Computed values

## monoclinic ordered Sc0.125Al0.875N in Cm, monoclinic, hole-type charge carriers
r²SCAN + SOC results
maximum S²σ/τ at 300 K: 17 ×10¹⁰ W/(m K² s)
maximum S²σ/τ at 600 K: 19 ×10¹⁰ W/(m K² s)
maximum S²σ/τ at 900 K: 20 ×10¹⁰ W/(m K² s)

## Cd2TeS in R3m
r²SCAN + SOC results
remark: The undoped crystal's own electrons and holes change the coefficient by 10 μV/K or more up to 10¹⁹ per cm³ at 600 K and up to 10¹⁹ at 900 K, and the second set's often at heavier doping and lower temperature too. Those values, of which some even have their sign reversed, hang on the gap, and on giving electrons and holes the same relaxation time. r2SCAN usually makes a gap too narrow. HSE06 gives these bands a gap of 0.59 eV
S_undoped(300 K): -142 μV/K
S_undoped(600 K): -93 μV/K
S_undoped(900 K): -79 μV/K

## 10H-SiC in P3m1, trigonal
DFT (r2SCAN) results
high-frequency dielectric constant ε∞: 6.61
ε_ionic: 3.33
refractive index n: 2.57
birefringence Δn: 0.043
sub-gap reflectivity R: 0.194
electronic contribution to the polarizability: 3.21 Å³ per formula unit
observed: SiC (3C, F-43m): electronic permittivity = 6.38 (298 K); SiC (6-layer polytype, P63mc): size of the birefringence = 0.043 (at 589 nm, Thibault's sodium-light value); SiC (phase not stated): refractive index = 2.7 (at 488 nm, 298 K)

## Mo5Si3 in P63/mcm
DFT (r2SCAN) results
ωp: 3.3 eV
r.m.s. band velocity at the Fermi level: 0.29 ×10⁶ m/s
spin-summed density of states at the Fermi energy: 0.74 per eV per atom
electron–phonon coupling constant λ: 0.64
electron-phonon coupling parameter for transport: 0.66
phonon energy at which the cumulative transport electron-phonon coupling reaches half its total: 18 meV

## CaGaP in Pnma
DFT (r2SCAN) results
heat of formation: -0.9 eV atom⁻¹

## cubic ordered Mg0.25Cd0.75S in P-43m, cubic
r²SCAN+rVV10 and r²SCAN results
position of the strongest Raman peak: 74 cm⁻¹
integrated intensity of the strongest Raman line as a percentage of the total: 68
Raman scattering efficiency S of the strongest mode: 200 ×10⁻⁹ per cm per sr
Raman efficiency (total): 290 ×10⁻⁹ per cm per sr
average high-frequency dielectric constant ε∞: 4.94

## IrAl3 in P63/mmc
DFT (r2SCAN) results
Ir c-axis RMS displacement at 298 K: 0.059 Å
rms displacement of Ir perpendicular to c at 298 K: 0.068 Å
Al c-axis RMS displacement at 298 K: 0.083 Å
rms displacement of Al perpendicular to c at 298 K: 0.083 Å

## Sr2CuGa7 in P-4m2
DFT (r2SCAN) results
Drude plasma frequency in the a direction: 5.4 eV
plasma energy along the c axis: 3.2 eV